Calculated properties

Crystal & Space group & Case & Functional & Remark & Result & experiment \\
\hline
layered LiVO2 & R-3m & - & rVV10 & in its own antiferromagnetic order & net spin moment 0.00 μ_B/atom & - \\
B1 LaP & - & - & r²SCANh & - & computed smallest valence-to-conduction band separation at the same k-point 0.71 eV & - \\
CsCuS6 & P-1, triclinic & using the r2SCAN-rVV10 relaxed structure & PBE0 & - & computed band gap 2.58 eV & band gap = 2.2 eV \\
orthorhombic Sb2S3 & - & - & r²SCANh & - & computed band gap 2.00 eV & band gap = 1.7 eV (orthorhombic stibnite, single crystal, optical absorption) \\
scheelite-type BaWO4 & I41/a & - & PBEsol & - & unit-cell parameter a 5.608 Å; unit cell dimension c 12.554 Å & a = 5.614, c = 12.715 Å (tetragonal) \\
RhSi & P2_1/c, monoclinic & - & rVV10 & - & unit-cell parameter a 4.631 Å; unit cell dimension b 4.619 Å; unit cell dimension c 5.681 Å; beta 114.40 degrees & a = 4.588, b = 4.568, c = 5.535 Å (on the paper's own axes) \\
xenotime YPO4 & I41/amd & - & BEEF-vdW & - & computed band gap 5.94 eV & band gap = 8.1 eV \\
PbBi2S4 & Pnma & - & r²SCANh, Reuss's bound, as under hydrostatic pressure & it relaxed far from the starting structure & bulk modulus B 26 GPa & bulk modulus = 51 GPa (galenobismutite, single crystal, third-order Birch-Murnaghan fit to 20.9 GPa, X-ray diffraction under pressure) \\
Heusler Ru2TiSn & - & - & SCAN & - & heat of formation -0.69 eV/atom & - \\
α-Mn3O4 & - & - & r²SCAN & - & elastic stiffness constant C66 25.4 GPa & - \\
B2 HfCo & Pm-3m, cubic & - & PBE+D3 & - & Hf spin magnetic moment ms 0.06 μ_B; Co spin magnetic moment ms 0.90 μ_B & - \\
cubic KNbO3 & - & - & PBE+D3 & - & elastic stiffness constant C33 402 GPa; elastic stiffness constant C44 93.9 GPa; elastic stiffness constant C66 93.9 GPa & C44 = 90 GPa (cubic, high-temperature cubic phase) \\
tetragonal CsO2 & - & - & HSE06 & - & heat of formation -0.84 eV/atom & formation enthalpy = -289.5 kJ/mol (single crystal, 298 K) \\
Heusler Ni2MnSn & - & - & OFR2 & - & heat of formation -0.17 eV/atom & formation enthalpy = -119 kJ/mol, or -0.308 eV per atom (give or take 0.03, by high-temperature direct reaction calorimetry) \\
kyawthuite (BiSbO4) & C2/c, monoclinic & - & BEEF-vdW & without LO-TO splitting & ω_max(Γ) 700 cm^-1 & highest zone-centre phonon = 783 cm⁻¹ (powder, Raman) \\
diamond-cubic Ge & Fd-3m & - & vdW-DF2 & - & longitudinal wave velocity vl 4.39 km s⁻¹; transverse acoustic velocity 2.74 km s⁻¹; characteristic Debye temperature Θ 300 K & longitudinal speed of sound = 5400 m/s (low frequency), transverse speed of sound = 3.26 km/s, Debye temperature = 374 K \\
RbBa2P5O15 & Pc, monoclinic & - & BLYP & - & atomic volume 16.4 Å3/atom & volume = 14.94 Å³/atom (173 K, diffraction) \\
ScCo2 & Fd-3m & - & optB88-vdW & - & heat of formation -0.40 eV/atom & formation enthalpy = -97.49 kJ/mol (powder, direct synthesis calorimetry) \\
CsYTe3O8 & R-3, rhombohedral & - & r²SCAN+D3 & - & unit-cell parameter a 7.298 Å; unit cell dimension c 28.919 Å & a = 7.377, c = 28.933 Å (298 K, diffraction) \\
Na2ZnGe2S6 & Cc, monoclinic & - & optB86b-vdW & - & heat of formation -0.75 eV/atom & - \\
Be4Si2O7(OH)2 & Cmc2_1, orthorhombic & - & LDA & - & elastic stiffness constant C33 231 GPa; elastic stiffness constant C44 94.2 GPa; elastic stiffness constant C66 62.6 GPa & - \\
PbFeO(BO3) & Pnma & - & r²SCAN+U & - & elastic stiffness constant C33 115 GPa; elastic stiffness constant C44 70.5 GPa; elastic stiffness constant C66 48.3 GPa & - \\
Ti3O5(OH)2 & C2/m & - & RPBE & - & atomic volume 12.9 Å3/atom & volume = 11.31 Å³/atom (300 K, diffraction) \\
β-Mo2N & - & - & HSEsol & - & atomic volume 11.5 Å3/atom & volume = 11.76 Å³/atom (diffraction) \\
Na2Ti3O7 & P2_1/m, monoclinic & - & r²SCAN0 & without LO-TO splitting & ω_max(Γ) 957 cm^-1 & - \\
klockmannite CuSe & P6_3/mmc, hexagonal & - & optB86b-vdW & - & heat of formation -0.10 eV/atom & formation enthalpy = -39.5 kJ/mol (298 K) \\
orthorhombic Sb2Se3 & Pnma, orthorhombic & - & optB88-vdW & - & computed smallest valence-to-conduction band separation at the same k-point 0.81 eV & smallest direct gap = 1.22 eV \\
tiemannite (HgSe) & - & - & BEEF-vdW & - & longitudinal wave velocity vl 2.67 km s⁻¹; transverse acoustic velocity 1.26 km s⁻¹; characteristic Debye temperature Θ 130 K & Debye temperature = 151 K (zincblende, from elastic constants, low-temperature limit) \\
pyrochlore-type La2Zr2O7 & - & - & HSEsol & - & bulk modulus B 181 GPa & bulk modulus = 171 GPa (pyrochlore, 298 K, value for fully dense material, ultrasonic pulse-echo) \\
cubic SrTiO3 & Pm-3m & - & PBE+D3 & - & frequency of the highest optical mode at Γ with LO–TO splitting 757 cm^-1 & - \\
α-Cd3P2 & P42/nmc & - & LAK & - & heat of formation -0.22 eV/atom & formation enthalpy = -27.4 kcal/mol, or -0.238 eV/atom (298 K) \\
CsCl-type TlCl & - & - & PBE+D3 & D3 may have made this false & atomic volume 30.1 Å3/atom & volume = 29.68 Å³/atom (diffraction) \\